r2SCAN+rVV10 run on C15 HfW2 finished: density of states within about 0.4 eV of the Fermi level = 0.411 states/eV per atom
PBEsol run on FePtNi6 [Fm-3m], neutral Pt vacancy, 32-atom cell finished: density of states within about 0.4 eV of the Fermi level = 1.168 states/eV per atom, spin polarisation near the Fermi level = -59.16 %, net spin moment of the cell = 28.42 μB, largest spin moment on one atom = 2.971 μB
PBEsol run on L21 Co2FeAl finished: density of states within about 0.4 eV of the Fermi level = 0.448 states/eV per atom, largest spin moment on one atom = 2.693 μB; vs expt.: CoFe0.5Al0.5 (Pm-3m): ordered moment = 2.68 μB (film, 10 nm, for Fe, 300 K, XMCD sum rules)
rSCAN run on titanium mononitride (TiN), phosphorus incorporated on the nitrogen sublattice, site fraction 1/16 finished: density of states within about 0.4 eV of the Fermi level = 0.416 states/eV per atom
LDA run on TiHfCN [R3m], phosphorus incorporated on the carbon sublattice, site fraction 1/7 finished: density of states within about 0.4 eV of the Fermi level = 0.309 states/eV per atom
PBEsol run on A15 Mo3Ge finished: density of states within about 0.4 eV of the Fermi level = 0.508 states/eV per atom
LDA run on NbWO4 [Cmmm], neutral vacant tungsten site, supercell of 24 atoms finished: density of states within about 0.4 eV of the Fermi level = 0.325 states/eV per atom
WC run on Zr2TiN3 [P-3m1] finished: density of states within about 0.4 eV of the Fermi level = 0.348 states/eV per atom
PBEsol run on HfNbCrN3 [P3m1], S substituting for N (next to 3 Hf and 3 Nb), 1 in 12 (remark: doubtful: the cells may differ in a second way, such as a distortion that only some of them made, so their differences needn't come from the stated change) finished: density of states within about 0.4 eV of the Fermi level = 0.362 states/eV per atom, spin polarisation near the Fermi level = -7.08 %, net spin moment of the cell = 8.516 μB, largest spin moment on one atom = 2.445 μB
GFN1-xTB (tight binding) run on Si2CGe [R3m], neutral germanium on the silicon site (site 3 of 4), supercell of 32 atoms finished: density of states within about 0.4 eV of the Fermi level = 0.166 states/eV per atom
WC run on RhPt [R-3m], neutral Pt vacancy, 32-atom cell finished: density of states within about 0.4 eV of the Fermi level = 1.519 states/eV per atom
PBEsol run on MoHf2C3 [P63mc], nitrogen incorporated on the carbon sublattice (next to 1 Hf and 3 Mo), with 5.56% nitrogen (remark: doubtful: the average over energy may be far from the value at the Fermi level itself, and can even change the other way) finished: density of states within about 0.4 eV of the Fermi level = 0.652 states/eV per atom
LDA+U run on ordered Hf0.5Ti0.5Te2 [P-3m1], neutral titanium on the tellurium site (next to 3 Hf), supercell of 24 atoms finished: density of states within about 0.4 eV of the Fermi level = 0.586 states/eV per atom
PBEsol run on MnB2 [P6/mmm], Mo substituting for Mn, 1 in 8 finished: density of states within about 0.4 eV of the Fermi level = 0.335 states/eV per atom, spin polarisation near the Fermi level = -16.59 %, net spin moment of the cell = 1.056 μB, largest spin moment on one atom = 2.313 μB
r2SCAN+rVV10 run on ordered TiSe1.5Te0.5 [P3m1] finished: density of states within about 0.4 eV of the Fermi level = 0.462 states/eV per atom
PBEsol run on ordered Hf0.5Zr0.5N [P-6m2], phosphorus incorporated on the nitrogen sublattice (site 2 of 4), with 12.5% phosphorus finished: density of states within about 0.4 eV of the Fermi level = 0.265 states/eV per atom
PBEsol run on zirconium mononitride (ZrN) [P63/mmc] finished: density of states within about 0.4 eV of the Fermi level = 0.290 states/eV per atom
PBEsol run on vanadium mononitride (VN) [P63/mmc], manganese incorporated on the vanadium sublattice, site fraction 1/18 (remark: doubtful) finished: density of states within about 0.4 eV of the Fermi level = 0.503 states/eV per atom
PBEsol run on LaCu2Pt3 [Cmmm] finished: density of states within about 0.4 eV of the Fermi level = 0.440 states/eV per atom, energy of mixing from LaCu5 and LaPt5 in the P6/mmm structure = -124.5 meV/atom
PBEsol run on BaAl4 [I4/mmm] finished: density of states within about 0.4 eV of the Fermi level = 0.288 states/eV per atom
r2SCAN run on Cr3Si-type trimolybdenum silicide finished: density of states within about 0.4 eV of the Fermi level = 0.461 states/eV per atom
PBE run on TiNiSi2 [P4/mmm], tantalum incorporated on the titanium sublattice, site fraction 1/8 finished: density of states within about 0.4 eV of the Fermi level = 0.533 states/eV per atom
revPBE run on SnMoS4 [P21/m] finished: density of states within about 0.4 eV of the Fermi level = 0.256 states/eV per atom
LDA run on ordered Ta0.5Nb1.5Mo [P-3m1] finished: density of states within about 0.4 eV of the Fermi level = 0.841 states/eV per atom
PBE run on YC6 [P63/mmc] finished: density of states within about 0.4 eV of the Fermi level = 0.220 states/eV per atom
PBE run on Ti3Ta3Al2C4 [P-3m1] finished: density of states within about 0.4 eV of the Fermi level = 0.306 states/eV per atom
r2SCAN run on ordered W0.25Mo0.75N [P-3m1], neutral nitrogen interstitial, supercell of 32 atoms finished: density of states within about 0.4 eV of the Fermi level = 0.364 states/eV per atom
LDA run on TaWS3Se [P3m1], P substituting for S (site 1 of 3), 16.7% P finished: density of states within about 0.4 eV of the Fermi level = 0.380 states/eV per atom
PBEsol run on CuAu-type NiPt finished: density of states within about 0.4 eV of the Fermi level = 1.419 states/eV per atom, spin polarisation near the Fermi level = -40.52 %, largest spin moment on one atom = 0.751 μB; vs expt.: Ni0.5Pt0.5 (alloy, Fm-3m): ordered moment = 0.28 μB (for Ni, magnetic diffuse neutron scattering)
optB88-vdW run on ZrVN2 [P-3m1], -4.5% biaxial strain in the (0001) plane, indexed on the ordered cell finished: density of states within about 0.4 eV of the Fermi level = 0.549 states/eV per atom
vdW-DF-C09 run on Zr3C2N [P-31m], S substituting for C (site 1 of 3), 1 in 12 finished: density of states within about 0.4 eV of the Fermi level = 0.344 states/eV per atom
PBEsol run on rocksalt tin antimonide, magnesium incorporated on the tin sublattice, site fraction 1/16 finished: density of states within about 0.4 eV of the Fermi level = 0.480 states/eV per atom